Calculated properties

Calculations on LiAuI₄ (space group P2₁/c) with PBE+D3(BJ) yield a unit-cell edge length a of 7.056 Å, a cell parameter along the b axis of 4.263 Å, a lattice constant c of 14.29 Å, a crystal density of 6.167 g/cm3, a nearest-neighbor distance averaged over all atoms of 2.714 Å and a cell angle beta (conventional cell) of 117.0 deg. In the lab, LiAuI4 (P21/c) shows a = 7.1, b = 4.339 Å (diffraction, on the paper's own axes). Calculations on O substituting for N in Zr2N (space group P42/mnm) (25% O) with DFT (r2SCAN) yield a unit-cell edge length a of 5.412 Å, a lattice constant c of 3.299 Å, an average of the 6 shortest interatomic distances from the doping site of 2.293 Å and a relative change in volume per atom of -0.268 %. Calculations on Bi₃SbS₂Te₄ (space group Cm) with r2SCAN+D3(BJ) yield a unit-cell edge length a of 20.27 Å, a cell parameter along the b axis of 4.240 Å, a lattice constant c of 7.343 Å, a crystal density of 7.020 g/cm3, a nearest-neighbor distance averaged over all atoms of 2.935 Å and a cell angle beta (conventional cell) of 97.43 deg. Calculations on ordered GaP₀.₄As₀.₆ (space group Cm) with DFT (PBE) yield a unit-cell edge length a of 6.919 Å, a cell parameter along the b axis of 3.995 Å and a lattice constant c of 16.47 Å. Calculations on an ultrathin sheet of ordered Sc₂Se₀.₅Te₂.₅ with DFT (PBE) yield a unit-cell edge length a of 3.874 Å, a cell parameter along the b axis of 14.84 Å, a nearest-neighbor distance averaged over all atoms of 2.812 Å, a thickness t measured between outermost atomic centres of 7.441 Å and an average nearest-neighbor distance around Te (CN = 3) of 2.914 Å. With DFT (PBE), we obtain for YScAlN₃ (space group Imm2) a unit-cell edge length a of 3.167 Å, a cell parameter along the b axis of 4.681 Å, a lattice constant c of 9.526 Å, a crystal density of 4.771 g/cm3, a nearest-neighbor distance averaged over all atoms of 2.168 Å and an average nearest-neighbor distance around Y (CN = 6) of 2.349 Å. Calculations on cubic lanthanum aluminate with DFT (PBE) yield a unit-cell edge length a of 3.817 Å, a crystal density of 6.387 g/cm3, a nearest-neighbor distance averaged over all atoms of 2.067 Å and an average nearest-neighbor distance around La (CN = 12) of 2.699 Å. Experiment gives it a = 3.792 Å (cubic, cubic cell). Experiment gives LaAlO3 (rhombohedral perovskite, R-3c) a density of 6.51 g/cm³. With PBE+D3(BJ), we obtain for Te substituting for I in InVP2I2 (space group P-6m2) (1 in 8) a unit-cell edge length a of 3.751 Å, an average of the 3 shortest interatomic distances from the doping site of 2.907 Å and a relative change in volume per atom of -0.217 %. Calculations on TlGaSe₂ (thallium gallium diselenide) (space group I4/mcm) with DFT (r2SCAN) yield a unit-cell edge length a of 8.133 Å, a lattice constant c of 6.458 Å, a crystal density of 6.718 g/cm3, a nearest-neighbor distance averaged over all atoms of 2.637 Å and an average nearest-neighbor distance around Ga (CN = 4) of 2.440 Å. Experimentally, TlGaSe2 (I4/mcm) has a = 8.053, c = 6.417 Å and a density of 6.72 g/cm³ (TlSe type, high-pressure form II, directly measured density). Calculations on the Hf_V defect in VCoSi (space group I4̄m2) (biaxially strained by -1% in the ordered crystal's own (001) plane, 1 out of 8) with DFT (PBEsol) yield a unit-cell edge length a of 3.753 Å, a lattice constant c of 5.496 Å, an average of the 4 shortest interatomic distances from the doping site of 2.413 Å and a relative change in volume per atom of 1.656 %. With DFT (PBEsol), we obtain for Ge substituting for Sb in hexagonal Rb3Sb (space group P63/mmc) (1 in 6) a unit-cell edge length a of 6.276 Å, a lattice constant c of 11.20 Å, an average of the 11 shortest interatomic distances from the doping site of 3.918 Å and a relative change in volume per atom of 0.263 %. Calculations on Ge₂Si (space group P3m1) with DFT (PBE) yield a unit-cell edge length a of 4.006 Å and a lattice constant c of 19.58 Å. With DFT (r2SCAN), we obtain for the As_Ge defect in ordered Ge₀.₁₂₅Si₀.₈₇₅ (space group Pm) (sublattice concentration 1/4) a unit-cell edge length a of 6.350 Å, a cell parameter along the b axis of 3.844 Å, a lattice constant c of 6.683 Å, an average of the 4 shortest interatomic distances from the doping site of 2.430 Å and a relative change in volume per atom of 0.001 %. Calculations on the Zn_Cu defect in CuGaI₄ (space group I4̄) (sublattice concentration 1/5) with DFT (PBEsol) yield a unit-cell edge length a of 6.045 Å, a lattice constant c of 11.55 Å, an average of the 4 shortest interatomic distances from the doping site of 2.614 Å and a relative change in volume per atom of -1.091 %. Calculations on TiNbSi2 (space group Immm) with DFT (PBE) yield a unit-cell edge length a of 3.573 Å, a cell parameter along the b axis of 4.542 Å, a lattice constant c of 7.538 Å, a crystal density of 5.346 g/cm3, a nearest-neighbor distance averaged over all atoms of 2.585 Å and a shortest interatomic distance d_min of 2.572 Å. Calculations on Hf substituting for Y in Y2CaSe4 (space group I41/amd) (1 in 8) with DFT (PBE) yield a unit-cell edge length a of 8.459 Å, a lattice constant c of 11.93 Å, an average of the 6 shortest interatomic distances from the doping site of 2.725 Å and a relative change in volume per atom of -1.846 %. Calculations on the Sn_Ga defect in ordered In₀.₂₅Ga₀.₂₅Al₀.₅N (space group Pm) (sublattice concentration 1/4) with DFT (PBEsol) yield a unit-cell edge length a of 5.298 Å, a cell parameter along the b axis of 3.246 Å, a lattice constant c of 5.655 Å, an average of the 4 shortest interatomic distances from the doping site of 2.128 Å and a relative change in volume per atom of 2.705 %. With DFT (PBEsol), we obtain for MnCoB₄ (space group Pmm2) a unit-cell edge length a of 2.811 Å, a cell parameter along the b axis of 4.344 Å, a lattice constant c of 3.749 Å, a crystal density of 5.698 g/cm3, a nearest-neighbor distance averaged over all atoms of 1.878 Å and a shortest interatomic distance d_min of 1.786 Å. With DFT (PBEsol), we obtain for the Ag_Au defect (next to 5 In and 3 Sb) in Au₂In₃Sb (space group R3m) (sublattice concentration 1/8) a unit-cell edge length a of 4.646 Å, a lattice constant c of 23.06 Å, an average of the 8 shortest interatomic distances from the doping site of 2.876 Å and a relative change in volume per atom of 0.140 %. With DFT (PBEsol), we obtain for the Al_Si defect (next to 2 Ge, 3 Si, 2 V and 3 W) in VW₂Ge₃Si₃ (space group Cm) (sublattice concentration 1/9) a unit-cell edge length a of 12.57 Å, a cell parameter along the b axis of 3.238 Å, a lattice constant c of 8.031 Å, an average of the 10 shortest interatomic distances from the doping site of 2.657 Å and a relative change in volume per atom of 0.674 %. Calculations on the Mg_Cu defect (site 1 of 2) in famatinite-type Cu₃AsSe₄ (sublattice concentration 1/12) with DFT (PBEsol) yield a unit-cell edge length a of 5.576 Å, a lattice constant c of 11.07 Å, an average of the 4 shortest interatomic distances from the doping site of 2.551 Å and a relative change in volume per atom of 2.159 %. With DFT (PBEsol), we obtain for ordered HfVGe₀.₅Si₀.₅ (space group P4mm) a unit-cell edge length a of 3.639 Å and a lattice constant c of 7.158 Å. With DFT (PBE), we obtain for the Zn_Ga defect (site 1 of 4) in ordered Ga₀.₈Al₀.₂As (space group R3m) (sublattice concentration 1/12) a unit-cell edge length a of 4.067 Å, a lattice constant c of 49.91 Å, an average of the 4 shortest interatomic distances from the doping site of 2.470 Å and a relative change in volume per atom of -0.271 %. Calculations on the Ti_V defect in calcite-type vanadium borate (sublattice concentration 1/8) with DFT (PBEsol) yield a unit-cell edge length a of 4.611 Å, a lattice constant c of 14.43 Å, an average of the 6 shortest interatomic distances from the doping site of 2.001 Å and a relative change in volume per atom of 0.715 %.